r2SCAN-L predicts that InB3N3P (space group Imm2) has a density of states N(E) averaged over approximately EF ± 0.2 eV of 0.280 states/eV per atom. DFT (PBEsol) predicts that Cs2Ca2PAs (space group P4mm, No. 99) has an electron effective mass m* of 0.51 m0. hybrid DFT (HSE06) gives Sn3PbO8 (space group Pm, No. 6) (-2% biaxial strain in the (001) plane) a computed electronic band gap of 1.9 eV. HSE12s predicts that rhombohedral LaAlO3 (space group R-3c, No. 167) (+4.5% shear strain between [0001] and [11-20]) has an onset of the high-absorption region (α ≥ 10/μm) of 6.465 eV, an optical reflectivity at a wavelength of 589 nm of 11.38 %, a real refractive index (589 nm) of 2.018, an imaginary refractive index (589 nm) of 0.000, a real refractive index (193 nm) of 2.691 and an imaginary refractive index (193 nm) of 0.113. Measurements on unstrained LaAlO3 (R-3c) find a refractive index of 2 (at 1240 nm, spectroscopic ellipsometry).